formula & symmetry & case & theory & remark & result & lab value \\
\hline
CuSiO$_{3}$ (copper(II) metasilicate) & Pmma, #51 & -1% equibiaxial strain in (001) & PBEsol+SOC & not the ground state & largest single-site spin moment (m$_{max}$) 0.633 μB; maximum absolute m$_{orb}$ over all atomic sites 0.062 μB & - \\
Ba$_{2}$RuInO$_{6}$ & Fm$\bar{3}$m, #225 & +0.5% equibiaxial strain in (111) & DFT (PBEsol) & not the ground state & largest single-site spin moment (m$_{max}$) 1.619 μB; strain energy per atom 0.574 meV per atom; mean in-plane stress σ$_{∥}$ (positive = tensile) 1.340 GPa & - \\
ErAlO3 & R-3c & - & DFT (PBEsol) & - & largest single-site spin moment (m$_{max}$) 2.831 μB & - \\
Li$_{4}$IrO$_{4}$ & C2/m, #12 & - & DFT (r2SCAN) & not the ground state & largest single-site spin moment (m$_{max}$) 1.389 μB & - \\
WV$_{2}$S$_{2}$Se$_{4}$ & Cm, #8 & - & HSE06+D3(BJ) & - & largest single-site spin moment (m$_{max}$) 1.310 μB & - \\
NaLi$_{2}$MoF$_{6}$ & R$\bar{3}$, #148 & -1.5% [0001] uniaxial strain & mBJ & - & largest single-site spin moment (m$_{max}$) 2.738 μB & - \\
Cd$_{2}$MnI$_{5}$Cl & Cm, #8 & - & hybrid DFT (HSE06) & - & largest single-site spin moment (m$_{max}$) 4.585 μB & - \\
HfV$_{2}$O$_{4}$ & I4$_{1}$/amd, #141 & - & DFT (PBEsol) & - & largest single-site spin moment (m$_{max}$) 1.736 μB & - \\
MnCaSe$_{2}$ & R$\bar{3}$m, #166 & - & AM05 & not the ground state & largest single-site spin moment (m$_{max}$) 4.308 μB & - \\
VTe$_{2}$ (vanadium(IV) telluride) & P$\bar{6}$m2, #187 & - & r2SCAN+rVV10 & - & largest single-site spin moment (m$_{max}$) 1.262 μB & - \\
NaTbO$_{2}$ & I4$_{1}$/amd, #141 & +1% equibiaxial strain in (001) & LDA (VWN) & - & largest single-site spin moment (m$_{max}$) 5.885 μB & - \\
CaCoMnGe$_{2}$ & I$\bar{4}$m2, #119 & - & LAK & doubtful: the run may have ended in a false, metastable or unconverged electronic or spin state & largest single-site spin moment (m$_{max}$) 3.606 μB & - \\
SrCu3O4 & Cmmm & - & LDA+U & doubtful & largest single-site spin moment (m$_{max}$) 0.612 μB & - \\
wolframite nickel tungsten oxide & - & -2% equibiaxial strain in (001) & DFT (r2SCAN) & not the ground state & largest single-site spin moment (m$_{max}$) 1.661 μB; strain energy per atom 8.354 meV per atom; mean in-plane stress σ$_{∥}$ (positive = tensile) -6.485 GPa & unstrained NiWO4 (P2/c): ordered moment 2.25 μB (single crystal, for Ni, single-crystal neutron diffraction) \\
Ti$_{2}$GaAl & Fm$\bar{3}$m, #225 & at the lattice parameters of Sc$_{2}$GaAl & DFT (r2SCAN) & doubtful & largest single-site spin moment (m$_{max}$) 0.850 μB & - \\
Ba2RuAlO6 & Fm-3m & - & r2SCAN+SOC & not the ground state & largest single-site spin moment (m$_{max}$) 1.910 μB; maximum absolute m$_{orb}$ over all atomic sites 0.023 μB & - \\
ZrRuNiMg & F$\bar{4}$3m, #216 & at the lattice parameters of ZrRuNiIn & hybrid DFT (HSE06) & doubtful & largest single-site spin moment (m$_{max}$) 0.667 μB & - \\
wolframite-type nickel(II) molybdate & P2/c, #13 & -1% equibiaxial strain in (010) & optB88-vdW & not the ground state & largest single-site spin moment (m$_{max}$) 1.514 μB & unstrained NiMoO4 (C2/m): ordered moment 1.45 μB (for Ni, 1.5 K, neutron powder diffraction) \\
BaCo2F6 & P-31m & +2.4% uniaxial strain along [11-20], other dimensions held & PBEsol+U & - & largest single-site spin moment (m$_{max}$) 2.778 μB & - \\
FeScF$_{6}$ & R$\bar{3}$, #148 & at the lattice parameters of FeAuF$_{6}$ & DFT (r2SCAN) & - & largest single-site spin moment (m$_{max}$) 4.202 μB & - \\
BiCrF6 & R-3 & - & r2SCAN+rVV10 & - & largest single-site spin moment (m$_{max}$) 2.543 μB & - \\
MoPt2S6 & C2/m & - & HISS & - & largest single-site spin moment (m$_{max}$) 1.600 μB & - \\
KVCl$_{3}$ & P6$_{3}$/mmc, #194 & - & DFT (PBEsol) & not the ground state & largest single-site spin moment (m$_{max}$) 2.003 μB & - \\
GdHBr$_{2}$ & P6$_{3}$/mmc, #194 & at the lattice parameters of ErHBr$_{2}$ & PBEsol+U+SOC & - & largest single-site spin moment (m$_{max}$) 6.833 μB; maximum absolute m$_{orb}$ over all atomic sites 0.007 μB & - \\